Simulation summary

We ran DFT (PBEsol) on wurtzite CdS (biaxially strained by +2.4% in the (0001) plane, cell otherwise fixed) (remark: doubtful) and found that its mean electronic relative permittivity is 6.397 and its long-wavelength refractive index (mean over directions) is 2.529. Experimentally, unstrained CdS (P63mc) has a refractive index of 2.6 (single crystal, at luminescence light). Experimentally, unstrained CdS (wurtzite, P63mc) has an electronic permittivity of 5.4.

We ran revPBE+D4 on MgS2 [#166] (initial symmetry C2/m) (remark: doubtful) and found that its mean electronic relative permittivity is 6.101 and its long-wavelength refractive index (mean over directions) is 2.470.

We ran DFT (PBEsol) on Zn3SeTe2 [#119] (remark: doubtful) and found that its mean electronic relative permittivity is 8.678 and its long-wavelength refractive index (mean over directions) is 2.946.

We ran DFT (PBE) on ordered CsI0.5Br0.5 [#225] and found that its mean electronic relative permittivity is 3.261, its long-wavelength refractive index (mean over directions) is 1.806 and its birefringence (extraordinary less ordinary index) is 0.000.

When rutile SnO2 (biaxial ε∥ = +1%, (001) plane) is calculated with DFT (PBE) (remark: doubtful), the mean electronic relative permittivity is 4.936. As measured, unstrained SnO2 (P42/mnm) has an electronic permittivity of 4.05 (average over crystal directions).

When B2 CsCl (biaxial ε∥ = -0.75%, (001) plane) is calculated with DFT (PBEsol), the mean electronic relative permittivity is 2.997, the long-wavelength refractive index (mean over directions) is 1.731 and the birefringence (extraordinary less ordinary index) is 0.002. In experiments on unstrained CsCl (Pm-3m), the electronic permittivity is 2.6 (table mostly at 300 K) and the refractive index is 1.6347 (at 670.78 nm).

When TiF4 [I4/mmm] is calculated with PBE+D3(BJ), the mean electronic relative permittivity is 2.856, the long-wavelength refractive index (mean over directions) is 1.690 and the birefringence (extraordinary less ordinary index) is 0.022.

When CaFCl [#194] (biaxial ε∥ = +1%, (11-20) plane) is calculated with DFT (PBE), the mean electronic relative permittivity is 2.899 and the long-wavelength refractive index (mean over directions) is 1.703. Experimentally, unstrained CaFCl (P4/nmm) has a refractive index of 1.635 (at 589 nm, along c).